DFT results

SnGe2Si3N8 [Pm] by r²SCAN → hole conductivity effective mass (directional harmonic mean) 1.392 mₑ
Ti2PbCaO6 [#99], at 5 gigapascals by PBE → volumetric change -10.27 %
Sn3S2Se4 [#146] by PBE+D3(BJ) → computed energy gap 0.60 eV
Cr4AlCuS8 [#216], -1.5% biaxial strain parallel to (001) by CHGNet 0.3.0 (machine-learned potential) (remark: without LO-TO splitting) → ω_max(Γ) 342 cm^-1
PbCu2GeS4 [#82] by LAK → CBM effective mass 0.52 mₑ
Sb2PI [P3m1] by r²SCAN+D3(BJ) → unit-cell parameter a 3.958 Å, lattice parameter c 25.18 Å, mass per unit volume 5.854 g/cc, mean nearest-neighbour (NN) spacing 2.873 Å, distance from antimony to the closest atom in its first coordination shell 2.645 Å, maximum first-shell bond length around antimony 3.287 Å
Zn3HgCdTe5 [#8] by PBE+D4 → ΔH_f -0.45 eV atom⁻¹
fluorite calcium fluoride, -0.5% biaxial strain parallel to (001) by PW91 → CBM effective mass 0.55 mₑ
Zn3Cu3P4 [#215] by PET-OMat-S (machine-learned potential) → volume per atom 16.9 Å³/atom
aluminum nitride, -0.8% biaxial strain parallel to (0001) by LDA → strain energy per atom 2.222 meV per atom, average in-plane stress (σ_xx + σ_yy)/2 (tensile > 0) -3.915 GPa
B1 indium arsenide by PBEsol → unit-cell parameter a 5.654 Å, mass per unit volume 6.971 g/cc, mean nearest-neighbour (NN) spacing 2.827 Å; vs experimental value: InAs (F-43m): density = 5.672 g/cm³ (single crystal, 293 K)
AlGaO3 [#148] by HSE06@PBE → computed energy gap 5.47 eV; vs experimental value: AlGaO3 (alloy, R-3c): band gap = 6.45 eV (film, XPS energy-loss onset)
Li5HfP3 [C2/c], -0.8% biaxial strain in the (001) plane by PBE → maximum first-shell bond length around lithium 3.118 Å, strain along the (001) plane normal 0.468 %
Sn2Cs2Cl3Br3 [#115] by PBEsol → volume per atom 35.9 Å³/atom
TaTiC [#156] by r²SCAN (remark: without LO-TO splitting) → ω_max(Γ) 626 cm^-1
In6P5As [#8], +2% uniaxial deformation along [001] by PBEsol → CBM effective mass 0.03 mₑ